Simulation summary

As2BaNi2O8 [R-3, No. 148]
functional: r2SCAN+U
max. atomic moment: 1.71 Bohr magnetons
magnetic polarization J: 0.00 T
energy gain of the FM state over the most stable alternative spin configuration: -4 meV per magnetic atom
observed: ordered moment = 2 μB (for Ni, 4.2 K, neutron diffraction)

Fe7Ge3 [C2/m]
functional: r2SCAN
max. atomic moment: 2.80 Bohr magnetons
magnetic polarization J: 1.71 T
magnitude of the spin polarisation P at the Fermi energy: 29 %
energy gain of the FM state over the most stable alternative spin configuration: 37 meV per magnetic atom

Ho5PdSb2 [Pnma]
functional: r2SCAN+rVV10
remark: 4f moments left out; the magnetic order is undecided
max. atomic moment: 0.08 Bohr magnetons
magnetic polarization J: 0.05 T
magnitude of the spin polarisation P at the Fermi energy: 6 %

CaFeLaO6Sn [Pc, No. 7]
functional: r2SCAN
max. atomic moment: 3.92 Bohr magnetons
magnetic polarization J: 0.00 T
energy gain of the FM state over the most stable alternative spin configuration: -30 meV per magnetic atom

Mg7Mo16O32Sn [I-42m, No. 121]
functional: r2SCAN+U
max. atomic moment: 1.73 Bohr magnetons
magnetic polarization J: 0.00 T
energy gain of the FM state over the most stable alternative spin configuration: -226 meV per magnetic atom

Hf7O32WZn16 [C2/m, No. 12]
functional: r2SCAN
remark: the magnetic order is undecided
max. atomic moment: 0.93 Bohr magnetons
magnetic polarization J: 0.03 T
energy gain of the FM state over the most stable alternative spin configuration: 0.0 meV per magnetic atom

Cd7Hg8MoS8Te8 [P1, No. 1]
functional: r2SCAN+rVV10
max. atomic moment: 2.37 Bohr magnetons
magnetic polarization J: 0.00 T
energy gain of the FM state over the most stable alternative spin configuration: -5 meV per magnetic atom

MnRu4Ta3 [P4/mmm, No. 123]
functional: r2SCAN
max. atomic moment: 4.00 Bohr magnetons
magnetic polarization J: 0.48 T
magnitude of the spin polarisation P at the Fermi energy: 36 %
energy gain of the FM state over the most stable alternative spin configuration: 5 meV per magnetic atom

Co2FeSe4 [C2/m, No. 12]
functional: r2SCAN+rVV10
max. atomic moment: 3.03 Bohr magnetons
magnetic polarization J: 0.00 T
magnitude of the spin polarisation P at the Fermi energy: 0.00 %
energy gain of the FM state over the most stable alternative spin configuration: -43 meV per magnetic atom

C2CrSc [P63/mmc, No. 194]
functional: r2SCAN+rVV10
max. atomic moment: 1.16 Bohr magnetons
magnetic polarization J: 0.00 T
magnitude of the spin polarisation P at the Fermi energy: 0.00 %
energy gain of the FM state over the most stable alternative spin configuration: -65 meV per magnetic atom

Li16Mn7NbO48Te8 [P1, No. 1]
functional: r2SCAN+U
max. atomic moment: 3.28 Bohr magnetons
magnetic polarization J: 0.33 T
energy gain of the FM state over the most stable alternative spin configuration: 2 meV per magnetic atom

Sr3InCrO6 [R-3c]
functional: r2SCAN
max. atomic moment: 2.40 Bohr magnetons
magnetic polarization J: 0.00 T
energy gain of the FM state over the most stable alternative spin configuration: -7 meV per magnetic atom